compound, symmetry, system, theory, remark, result, observed
rhombohedral CuGaSnSiO6, #146, -, LAK, doubtful: it includes the strain energy of another functional's geometry, energy of mixing from CuGaSn2O6 and CuGaSi2O6 in the R3 structure -3.347 meV/atom, -
tetragonal ordered In0.5Al0.5P, #122, "(110) surface plane, slab thickness = 8.0 Å", N12, -, electron affinity 3.84 eV, -
tetragonal ordered Zr0.75Ti0.25N, #139, "O substituting for N (next to 1 Ti and 5 Zr), sublattice concentration 1/16", r2SCAN meta-GGA, -, substitution energy -1.52 eV, -
cubic Ca2PtAu, #225, "Y substituting for Ca, sublattice concentration 1/16", HSE06 hybrid DFT, doubtful: it includes the strain energy of another functional's geometry, substitution energy -0.59 eV, -
monoclinic CaLa2CSn, #10, "Si substituting for Sn, sublattice concentration 1/6", r2SCAN meta-GGA, -, substitution energy 1.15 eV, -
orthorhombic CsFe2Se3, #63, -, PBEsol+DMFT, -, calculated band gap 0.00 eV, -
tetragonal VMo2, #139, -, r2SCAN meta-GGA, -, formation energy -0.13 eV per atom, -
hexagonal silver(I) fluoride, #194, "(10-10) surface plane, slab thickness = 7.9 Å", r2SCAN+SOC, -, electron affinity 5.23 eV, -
VFeGa, -, "(110) film, about 10 Å thick, with In for the outermost Ga", vdW-DF2, -, net magnetic moment 0.03 μB per atom, -
tetragonal ScNi2Al2, #129, -, SevenNet-0 (machine-learned potential), -, elastic constant C44 28.13 GPa; Poisson's ratio (Hill average) 0.414; longitudinal speed of sound in a polycrystal 5.356 km/s; transverse speed of sound in a polycrystal 2.050 km/s; elastic Debye temperature 280.0 K, -
PdPtSn, P31m, "neutral C interstitial, 27-atom cell", HSE06 hybrid DFT, -, density of states within about 0.4 eV of the Fermi level 0.203 states/eV per atom, -
tetragonal Ga5Al2Sb7, #119, -, SevenNet-0 (machine-learned potential), -, formation energy -0.15 eV per atom, -
PtAg2Cu4, R3m, -, DFT (PBEsol), -, bulk modulus 163 GPa, -
triclinic AuCuSn2, #2, "As substituting for Sn (site 3 of 3), sublattice concentration 1/12", DFT (PBEsol), -, density of states within about 0.4 eV of the Fermi level 0.369 states/eV per atom, -
monoclinic Ti3MoN2, #12, "(100) surface plane, slab thickness = 8.5 Å", rev-vdW-DF2, -, work function 3.51 eV, -
trigonal Pt2Ge, #157, -, r2SCAN meta-GGA, -, density of states within about 0.4 eV of the Fermi level 0.229 states/eV per atom, -
tetragonal ordered HgS0.5Se0.5, #122, -, DFT (PBEsol), -, formation energy -0.20 eV per atom, -
Ag2MnCr2S6, C2/m, "(110) surface, 10.1 Å film", WC, -, largest spin moment on one atom 3.247 μB, -
Fe3Co4NiB4, Amm2, "Cu substituting for Co (next to 4 B, 2 Co and 9 Fe), 1 in 12", mBEEF, doubtful: it includes the strain energy of another functional's geometry, substitution energy 0.85 eV, -
tetragonal gold, #139, "Ga at a substitutional site, sublattice concentration 1/36", r2SCAN meta-GGA, -, density of states within about 0.4 eV of the Fermi level 0.276 states/eV per atom, -
orthorhombic Hf3GaC, #63, "neutral Hf self-interstitial, 30-atom simulation cell, with respect to the elemental phases", SevenNet-l3i5 (machine-learned potential), -, formation energy 4.24 eV, -
Ba6Pt2Au, P-31m, "Y substituting for Ba, 1 in 18", DFT (PBEsol), -, density of states within about 0.4 eV of the Fermi level 0.682 states/eV per atom, -
cubic ordered Sn0.5Ge2Si0.5N4, #216, "neutral Ge on the N site (next to 3 Ge and 1 Si), 28-atom simulation cell, with respect to the elemental phases", r2SCAN meta-GGA, -, formation energy 6.04 eV, -
orthorhombic LuAu3, #59, "(100) surface plane, slab thickness = 4.9 Å", HISS+SOC, doubtful: it includes the strain energy of another functional's geometry, surface energy 0.99 J/m², -
MgCu2SnTe4, I-42m, "Hf substituting for Sn, 1 in 4", r2SCAN+SOC, -, substitution energy -1.10 eV, -
hexagonal Gd6FeBi2, #189, -, PBEsol+DMFT, -, largest lasting moment of a d shell in the paramagnet 0.625 μB; largest instantaneous moment of a d shell 1.970 μB, -
monoclinic Rh3Ni2CuAl6, #12, -, DFT (PBEsol), -, bulk modulus 184 GPa, -
tetragonal Y5RhPd4, #123, "(110) surface plane, slab thickness = 4.9 Å", HSE06 hybrid DFT, doubtful: it includes the strain energy of another functional's geometry, surface energy 1.01 J/m², -
tetragonal ScAg2Sb, #123, "neutral Ag on the Sc site, 32 atoms per supercell", r2SCAN meta-GGA, -, density of states within about 0.4 eV of the Fermi level 0.341 states/eV per atom, -
tetragonal SrIr2SnSb, #129, "(100) surface plane, slab thickness = 4.4 Å", r2SCAN meta-GGA, -, surface energy 0.87 J/m², -
NbIr3, Pm-3m, -, r2SCAN+rVV10, -, volume 14.7 Å³ per atom, volume 14.75 Å³/atom (diffraction)
Ca4SnP, P4/mmm, "Bi substituting for Sn, 1 in 4", r2SCAN meta-GGA, -, density of states within about 0.4 eV of the Fermi level 0.371 states/eV per atom, -